First-principles data

r2SCAN+rVV10 predicts that LaCrS3 [Pnma] has a largest spin moment on one atom of 2.880 μB. PBEsol predicts that monoclinic AlGaBAs3 [#8] has a volume of 19.4 Å³ per atom. OFR2 predicts that a neutral C interstitial in Ta4Cr9 [R-3m] (52-atom cell) has a density of states within about 0.4 eV of the Fermi level of 0.875 states/eV per atom. rev-vdW-DF2 predicts that a (101)-oriented surface of tetragonal Sn4AgPd [#123] (t_film = 11.4 Å) (remark: doubtful: it includes the strain energy of another functional's geometry) has a surface energy of 0.57 J/m². rVV10 predicts that W2S3Te [C2/m] has a lowest optical phonon at the zone centre (negative if imaginary) of 20.49 cm⁻¹. r²SCAN predicts that N incorporated on the Te sublattice (N_{Te}) in NaCl-type tin telluride (1 out of 16) has a lattice constant a of 6.354 Å, a mean distance from the doped site to its 6 nearest neighbours of 3.003 Å and a change in volume per atom of -0.814 %. r²SCAN predicts that a (110)-oriented surface of tetragonal Co8Si [#139] (t_film = 10.4 Å) has a work function of 4.38 eV. r²SCAN gives a (110)-oriented surface of cubic ZnAu2Mn [#225] (t_film = 8.9 Å) a mean distance to the nearest neighbour of 2.725 Å, a distance between the film's outermost nuclei of 6.807 Å and a shortest distance between two atoms of 2.698 Å. HSE06 gives a neutral Ge vacancy (V_{Ge}) (site 3 of 3) in monoclinic RhCaGe2 [#12] (32-atom supercell) a density of states within about 0.4 eV of the Fermi level of 0.398 states/eV per atom. HSE06 gives tetragonal Pb2Pt5Hf [#139] (remark: doubtful: the cell and its end members may not have kept one structure) an energy of mixing from Hf3Pb and Pt3Pb in the Pm-3m structure of -170.9 meV/atom. HSEsol gives the (100) surface of Pb4GeSe5 [I4] (9.5 Å film) a calculated band gap of 1.58 eV. In experiments on bulk Pb4GeSe5 (alloy, Fm-3m), the band gap is 0.35 eV (300 K). PBEsol predicts that cubic double perovskite ReZnBa2O6 (remark: doubtful: the moment doesn't fit the electron count, so bands are partly filled on this k-mesh) has a largest spin moment on one atom of 0.469 μB.